Calculated properties

| compound | space group | theory | result | experiment |
|---|---|---|---|---|
| Cu2CdSiSe4 | I-42m | DFT-r2SCAN | refractive index for light polarized perpendicular to the c axis 2.903; nc 2.940 | - |
| Ca4BiSbO | I4mm | r2SCAN and r2SCAN+rVV10 | refractive index for light polarized perpendicular to the c axis 2.894; nc 2.781 | - |
| SrMg2V2O8 | I41cd | DFT-r2SCAN | refractive index for light polarized perpendicular to the c axis 1.896; nc 1.858 | - |
| TeSe5 | C2 | DFT-r2SCAN | refractive index for polarisation parallel to the b-axis 3.296; n for E ∥ (θ = 81° from z, φ = 180° from x) 3.309; n for E ∥ (θ = 9° from z, φ = 0° from x) 4.095 | - |
| BaAgAuGeS4 | C2 | DFT-r2SCAN | refractive index for polarisation parallel to the b-axis 2.384; n for E ∥ (θ = 46° from z, φ = 0° from x) 2.483; n for E ∥ (θ = 44° from z, φ = 180° from x) 2.616 | - |
| ordered Sn0.5Si0.5Se2 | P-42c | r2SCAN and r2SCAN+rVV10 | refractive index for light polarized perpendicular to the c axis 2.618; nc 2.653 | - |
| As2TeSe2 | R3m | DFT-r2SCAN | refractive index for light polarized perpendicular to the c axis 6.183; nc 4.232 | - |
| Rb2LiAsO4 | Cmc21 | DFT-r2SCAN | refractive index for light polarized along the a axis 1.598; refractive index for polarisation parallel to the b-axis 1.596; nc 1.602 | - |
| ordered AgInTe0.5S1.5 | C2 | DFT-r2SCAN | n for E ∥ (θ = 63° from z, φ = 180° from x) 2.696; refractive index for polarisation parallel to the b-axis 2.716; n for E ∥ (θ = 27° from z, φ = 0° from x) 2.758 | - |
| Y2AgAuO4 | P-6m2 | DFT-r2SCAN | refractive index for light polarized perpendicular to the c axis 2.236; nc 2.149 | - |
| SrLaGa3O7 | Cmm2 | DFT-r2SCAN | refractive index for light polarized along the a axis 1.864; refractive index for polarisation parallel to the b-axis 1.823; nc 1.858 | SrLaGa3O7 (melilite, P-421m): refractive index = 1.82 (single crystal, at 633 nm, Pr-doped) |
| shortite Na2Ca2(CO3)3 | - | DFT-r2SCAN | refractive index for light polarized along the a axis 1.579; refractive index for polarisation parallel to the b-axis 1.584; nc 1.546 | refractive index = 1.555 (shortite, at 589 nm, single listed index) |
| InSbS | Cm | DFT-r2SCAN | n for E ∥ (θ = 9° from z, φ = 180° from x) 2.957; refractive index for polarisation parallel to the b-axis 3.262; n for E ∥ (θ = 81° from z, φ = 0° from x) 3.448 | - |
| KYGeS4 | P21 | DFT-r2SCAN | n for E ∥ (θ = 3° from z, φ = 0° from x) 1.950; refractive index for polarisation parallel to the b-axis 2.190; n for E ∥ (θ = 87° from z, φ = 180° from x) 2.240 | - |
| BaAu2GeSeS3 | P1 | DFT-r2SCAN | n for E ∥ (θ = 55° from z, φ = −90° from x) 2.425; n for E ∥ (θ = 35° from z, φ = 98° from x) 2.518; n for E ∥ (θ = 86° from z, φ = 3° from x) 2.706 | - |
| Sr2ZnGe2OS6 | P-421m | DFT-r2SCAN | refractive index for light polarized perpendicular to the c axis 2.096; nc 2.164 | - |
| BaAg2GeSeS3 | P1 | DFT-r2SCAN | n for E ∥ (θ = 86° from z, φ = −135° from x) 2.388; n for E ∥ (θ = 53° from z, φ = 132° from x) 2.533; n for E ∥ (θ = 37° from z, φ = −40° from x) 2.600 | - |
| WOBr4 | I4 | r2SCAN and r2SCAN+rVV10 | refractive index for light polarized perpendicular to the c axis 2.540; nc 2.312 | - |
| CaCl2·6H2O | P321 | r2SCAN and r2SCAN+rVV10 | refractive index for light polarized perpendicular to the c axis 1.577; nc 1.526 | refractive index = 1.55 (at 589 nm, in the basal plane, grain immersion in white light), refractive index = 1.492 (antarcticite, at 589 nm, along c) |
| ordered Sb2Se1.5S1.5 | Pmc21 | DFT-r2SCAN | refractive index for light polarized along the a axis 4.070; refractive index for polarisation parallel to the b-axis 3.865; nc 3.007 | - |
| Ba4Hf3TiO12 | Amm2 | DFT-r2SCAN | refractive index for light polarized along the a axis 2.132; refractive index for polarisation parallel to the b-axis 2.121; nc 2.094 | - |
| Ba5OS4 | I4 | r2SCAN and r2SCAN+rVV10 | refractive index for light polarized perpendicular to the c axis 2.088; nc 2.094 | - |
| La4O4S3 | Amm2 | DFT-r2SCAN | refractive index for light polarized along the a axis 2.537; refractive index for polarisation parallel to the b-axis 2.231; nc 2.154 | - |
| ordered AgAlTe0.5Se1.5 | C2 | r2SCAN and r2SCAN+rVV10 | n for E ∥ (θ = 76° from z, φ = 0° from x) 2.512; refractive index for polarisation parallel to the b-axis 2.565; n for E ∥ (θ = 14° from z, φ = 180° from x) 2.586 | - |